Computed values

[PET-OMat-S (machine-learned potential)] Ti3W3CN5 (space group P3m1): volume = 10.0 Å³ per atom
[r2SCAN+D3(BJ)] C14H4Te12 (space group P-1), 1.5 GPa: volume = 19.2 Å³ per atom
[EAM (force field)] FePd6Cu (space group P4/mmm): volume = 14.1 Å³ per atom
[PET-MAD-S 1.6+D3(BJ) (machine-learned potential)] SnF3Br (space group Pmmn): volume = 19.6 Å³ per atom
[SevenNet-0 (machine-learned potential)] Mn2FeAs (space group F-43m), ε_[111] = -0.5%, uniaxial: volume = 11.6 Å³ per atom
[PBEsol] UCu2P2O10 (space group C2/m), +2% isotropic strain within the (010) plane: volume = 13.4 Å³ per atom
[MEAM (force field)] Ni2MnFe (space group Pmm2): volume = 11.6 Å³ per atom
[PBEsol] CaZnSn (space group P63/mmc): volume = 23.7 Å³ per atom; vs lab value: CaZnSn (P63mc): volume = 23.86 Å³/atom (diffraction)
[MACE-MPA-0 (machine-learned potential)] FeCoIn (space group I4mm): volume = 14.6 Å³ per atom
[r²SCAN] La2Cu4GeSb3 (space group P-4m2): volume = 20.9 Å³ per atom
[HSE06+D3] Ge6H12N3OP (space group R3m): volume = 14.0 Å³ per atom
[r²SCAN] LiZnGe (space group P6_3/mmc): volume = 16.0 Å³ per atom; vs lab value: LiZnGe (P-6m2): volume = 16.49 Å³/atom (diffraction)